Computed values

At the GGA-PBE level, NiPdPtFe (Pmmm, no. 47) shows an average volume per atom of 14 Å3/atom.

In the lab, VSrO3 (Pm-3m) shows a volume of 11.33 Å³/atom (diffraction). At the GGA-PBEsol level, cubic VSrO3 (Pm-3m, no. 221) shows an average volume per atom of 11 Å3/atom.

At the GGA-PBE level, InNaO2 (R-3m, no. 166) (at 5 GPa) shows an average volume per atom of 12 Å3/atom.

At the GGA-PBEsol level, Ni5Pt4Fe3 (Amm2, no. 38) (+1.5% biaxial strain in the (010) plane) shows an average volume per atom of 13 Å3/atom.